AlCuC2O6 (No. 148) by BLYP (remark: doubtful) => orientationally averaged effective hole mass (harmonic average) 7.090 m_0
InYN2 (No. 166), on the lattice of ScInN2 by PBE => orientationally averaged effective hole mass (harmonic average) 0.413 m_0
cubic TiSrO3 (No. 221) by mBJ (remark: doubtful) => orientationally averaged effective hole mass (harmonic average) 1.264 m_0
2H-WSe2 (No. 194), +1.5% biaxial strain in the (0001) plane, other dimensions held by PBE => orientationally averaged effective hole mass (harmonic average) 0.841 m_0; vs experiment: WSe2 (1H monolayer, P63/mmc): hole mass = 0.4 m_e (monolayer, doped, scanning SET compressibility)